monoclinic Cu6I5Br (Cm) by r²SCAN+rVV10 => rigidity modulus 15 GPa, Young's modulus E 40 GPa
orthorhombic FeCoSi (Pnma), (100) surface plane by r²SCAN => surface energy σ 1.73 J m⁻²
triclinic Rb2Sb4S7 (P-1) by r²SCAN+rVV10 => ρ_calc 3.72 g/cc, energy relative to competing phases 14 meV atom⁻¹, atomization energy per atom 3.30 eV/atom
cubic AcB6 (Pm-3m) by r²SCAN => bulk modulus B0 179 GPa
monoclinic vanadium diarsenide (C2/m) by r²SCAN => energy release (−ΔE) on reactive uptake of N2 2.79 eV per molecule, relative mass taken up as N2 in the first step 7.0 %
hexagonal YGaO3 (P6_3cm) by r²SCAN => bulk modulus B0 174 GPa
layered LiRhO2 by r²SCAN => net magnetization 0.00 μB/atom
BaSiO3 (P212121) by derived from diffusion Monte Carlo on cohesion (with LDA's fixed nodes) and from the RPA on formation and cohesion (on r²SCAN's orbitals) => amount by which the random phase approximation underestimates the cohesive energy 0.24 eV/atom
K3Sb (P63/mmc) by r²SCAN => E_f -0.56 eV/atom [expt.: formation enthalpy -180 kJ/mol (298 K, thermochemical tables)]
orthorhombic La12Ni5Bi (Immm) by r²SCAN => E_f -0.32 eV/atom
cubic Fe15Co (Pm-3m) by r²SCAN => net magnetization 2.57 μB/atom
Y2ZrN3 (C2/m), (10-1) surface by r²SCAN => WF 1.65 eV
olivine-type Mg2SiS4 (Pnma) by r²SCAN => net magnetization 0.00 μB/atom
monoclinic Li5Fe7O12 (P2/m) by r²SCAN+U => net magnetization 1.04 μB/atom
tetragonal AgZn2GaS4 (I-42m) by r²SCAN => mass fraction released as S in the first step 3.7 %
beta-lithium aluminate by G0W0 with the Bethe-Salpeter equation (from r²SCAN) (remark: estimated for the indirect exciton, with the direct one at 7.86 eV) => theoretical Eg^opt (G0W0+BSE) 7.64 eV
tetragonal Zr2Zn (I4/mmm), (102) surface plane by r²SCAN => surface energy σ 1.83 J m⁻²
InSbO4·H2O (P-1) by derived from the RPA on the volume (on r²SCAN's orbitals) => density (RPA) 4.859 g/cc
triclinic TiV5 (P-1), (1-11) surface plane by PBEsol => WF 4.81 eV
tetragonal Pt12Si5 (I4/m), (110) surface plane by r²SCAN => WF 5.10 eV
ErNiO3 (Pnma), (10-1) surface by r²SCAN => surface energy σ 1.68 J m⁻²
cubic Zr2MoIn (Fm-3m) by r²SCAN => ρ_calc 8.03 g/cc, energy relative to competing phases 103 meV atom⁻¹, atomization energy per atom 5.04 eV/atom, total density of states (TDOS) at EF 0.57 per eV per atom
monoclinic KCl5 (Cm) by HSE06 => theoretical smallest direct gap 3.63 eV
trigonal Ca2H3Cl (P-3m1), (10-12) surface plane by r²SCAN => surface energy σ 0.51 J m⁻²
cubic Pd3Cu5 (Im-3m) by r²SCAN => theoretical electronic band gap 0.00 eV
Li2MnSiO4 (Pmn21) by the RPA on formation and cohesion (on r²SCAN's orbitals) (remark: from α-Mn and O2 molecules) => ACFDT-RPA formation energy -2.611 eV/atom
LiAlGeS4 (I-4) by AFQMC on the volume (with the RPA's size correction) => bulk modulus from auxiliary-field quantum Monte Carlo 34.2 GPa, V_AFQMC 20.87 Å³/atom, relative AFQMC correction to the equilibrium volume -2.8 %
FeSb2O6 (P42/mnm), (112) surface by r²SCAN => surface energy σ 0.92 J m⁻²
tetragonal Au8Cd (I4/mmm) by r²SCAN => theoretical electronic band gap 0.00 eV
orthorhombic Rb2LiVS4 (Fddd) by r²SCANh => theoretical smallest direct gap 2.53 eV, ρ_calc 2.63 g/cc, energy relative to competing phases -21 meV atom⁻¹
tetragonal KNa(OH)2 (I4/mcm) by r²SCAN => net magnetization 0.00 μB/atom
monoclinic nickel diphosphide, (100) surface plane, non-spin-polarized by r²SCAN => surface energy σ 0.94 J m⁻²